Simulation summary

* rock-salt ScN: LDA atomic volume 11 Å3/atom; vs observed: volume = 11.39 Å³/atom (diffraction)
* Al2NiAg (R3m, rhombohedral): MACE-MPA-0 (machine-learned potential) (remark: without LO-TO splitting) highest optical phonon frequency at Γ 305 cm-1